DFT results

formula; space group; functional; result; observed
YAH (YAlO3); -; DFT (r2SCAN); "unit-cell edge length a 3.455 Å; unit-cell parameter c 11.371 Å"; a = 3.68, c = 10.52 Å ((1,0)-type)
wulfenite (PbMoO4); I41/a; DFT (PBEsol); "unit-cell edge length a 5.431 Å; unit-cell parameter c 11.992 Å"; a = 5.435, c = 12.11 Å (wulfenite)
CsCl-type LuPd; Pm-3m; PBE0; unit-cell edge length a 3.442 Å; a = 3.415 Å (CsCl type)
rhombohedral KIO3; -; DFT (PBEsol); "unit-cell edge length a 6.167 Å; unit-cell parameter c 7.832 Å"; -
half-Heusler TiNiSn; No. 216; optB86b-vdW; unit-cell edge length a 5.906 Å; a = 5.93 Å (half-Heusler, powder)
La2O2Te; No. 139; revPBE; "unit-cell edge length a 4.165 Å; unit-cell parameter c 13.334 Å"; a = 4.12, c = 13.1 Å (tetragonal)
Ba2ZnWO6; Fm-3m; revPBE+D3; unit-cell edge length a 8.151 Å; a = 8.122 Å (experimental value quoted from Iwakura et al.)
Pt2Si; No. 139; BLYP; "unit-cell edge length a 4.020 Å; unit-cell parameter c 6.177 Å"; a = 3.948, c = 5.963 Å (diffraction)